Simulation summary

At the DFT-HSE06 level, Zn$_{2}$MgO$_{3}$ [Pmn2$_{1}$] shows a volume of 11.9 Å3/atom.
According to vdW-DF-C09, a slab model of the (11-20) surface of PtY$_{2}$Te (~12 Å thick, indexed on the ordered crystal's axes) (remark: doubtful) has an E$_{vac}$ − E$_{F}$ of 3.12 eV.
According to DFT-PBEsol, oxygen-site phosphorus (PO) in rhombohedral GaLaO$_{3}$ (P doping level: 4.17%) has a total magnetization of the cell of 1 μB and a maximum spin magnetic moment on a single atom of 0.319 μB.
According to DFT-HSE06, neutral sulfur on the selenium site (SSe) in PtCs$_{2}$SSe [Imm2] (35-atom simulation cell) has a calculated largest energy gap near the Fermi level of 2.194 eV and a calculated energy gap between occupied and unoccupied states of 2.194 eV.
According to DFT-PBEsol, a (1 0 0)-oriented Pd$_{2}$NpGe$_{2}$ surface [I4/mmm] (4.1 Å slab) has an E$_{vac}$ − E$_{F}$ of 4.32 eV.
According to DFT-PBEsol, the (110) surface of MnCo4Pd [P2/m] (4.4 Å film) has an E$_{vac}$ − E$_{F}$ of 4.50 eV.
According to DFT-r2SCAN, Al$_{3}$PdIr$_{2}$Zr$_{3}$ [P-62m] has a volume of 17.4 Å3/atom.
At the r2SCAN0 level, a neutral bromine vacancy defect (VBr) (site 3 of 3) in Sr$_{4}$SbBr$_{5}$ [C2/m] (30-atom simulation cell) (remark: doubtful) shows a calculated largest energy gap near the Fermi level of 1.789 eV.
According to vdW-DF-C09, Fe$_{8}$Mn$_{3}$Si$_{5}$ [Pm-3m] has a DOS near E$_{F}$ (about ±0.4 eV) of 0.679 states/eV per atom, a DOS spin polarization near E$_{F}$ of 79.78 % and a maximum spin magnetic moment on a single atom of 2.348 μB.
According to DFT-HSE06, a nanosheet of MnSeF [P3m1] (3-layer stack) has a calculated band gap of 0.00 eV.
At the SevenNet-l3i5 (machine-learned potential) level, AlNb [P4/nmm] shows a compression modulus of 130 GPa.
According to rev-vdW-DF2, a (0 0 1)-oriented Zn$_{2}$Au$_{2}$Ti surface [Cmcm] (4.3 Å slab) has an E$_{vac}$ − E$_{F}$ of 4.68 eV.
According to BEEF-vdW, a (0 1 0)-oriented GdSeO$_{3}$Cl surface [Pnma] (7.0 Å slab) has a net magnetic moment μ of 1.17 μ_B/atom.
According to PET-OMAD-S (machine-learned potential), a neutral scandium vacancy defect (VSc) in PtTi$_{2}$ScN [I4/mcm] (30-atom host supercell, chemical potentials taken from the elemental phases) has a formation enthalpy of 3.92 eV.
At the DFT-PBEsol level, a (1 1 0)-oriented ordered Ba$_{0.8}$Sr$_{0.2}$Au surface [P4/mmm] (8.3 Å slab) shows an E$_{vac}$ − E$_{F}$ of 2.53 eV.
In experiments on GaAs (F-43m), the band gap is 1.42 eV (zincblende, 300 K, spectroscopic ellipsometry). According to DFT-HSE06, zinc-blende GaAs [F-43m] has a calculated largest energy gap near the Fermi level of 1.531 eV and a calculated energy gap between occupied and unoccupied states of 1.531 eV.